Computed values

Hf2N2S (P-3m1, trigonal), +2.25% uniaxial strain along [0001] / PET-MAD-S 1.6 (machine-learned potential) / volume: 14.4 Å³/atom
ZnCd2MgO4 (Imma, orthorhombic) / GGA-PBEsol / volume: 11.2 Å³/atom
Co2EuP2 (I4/mmm, tetragonal) / GGA-PBEsol / volume: 14.0 Å³/atom
OsCs2O2Cl4 (C2/m, monoclinic) / r²SCAN / volume: 27.3 Å³/atom
Au2TiHf (P4mm, tetragonal) / GGA-PBEsol / volume: 17.6 Å³/atom
In5PAs4 (I-4m2, tetragonal), +2.4% biaxial strain in the (001) plane / SOGGA11 / volume: 28.8 Å³/atom
La2YAlO6 (R-3) / r²SCAN / volume: 13.0 Å³/atom
Ge3Si2C (P3m1, trigonal), +2.4% biaxial strain in the (11-20) plane / r²SCAN / volume: 18.8 Å³/atom
Ta2BaO6 (P-31m, trigonal) / GGA-PBEsol / volume: 15.4 Å³/atom
HfYN2 (R-3m, rhombohedral) / PET-OMAD-S (machine-learned potential) / volume: 12.6 Å³/atom
SrAgBi (P63mc) / r²SCAN / volume: 30.2 Å³/atom; vs experimental value: SrAgBi (P63/mmc): volume 29.10 Å³/atom (diffraction)
MgPb4Se2Te3 (R3m, rhombohedral) / GGA-PBEsol / volume: 29.8 Å³/atom
AlTa4Ge (I422, tetragonal) / GGA-PBEsol / volume: 16.6 Å³/atom
CdZn2HgSSe3 (Cm, monoclinic) / GGA-PBEsol / volume: 24.3 Å³/atom
Ga2AlN3 (I-4m2), -1.5% biaxial strain in the (110) plane / GGA-PBEsol / volume: 10.9 Å³/atom
Al2Ag2Mg (C2/m, monoclinic), +1.2% biaxial strain in the (001) plane / r²SCAN / volume: 17.6 Å³/atom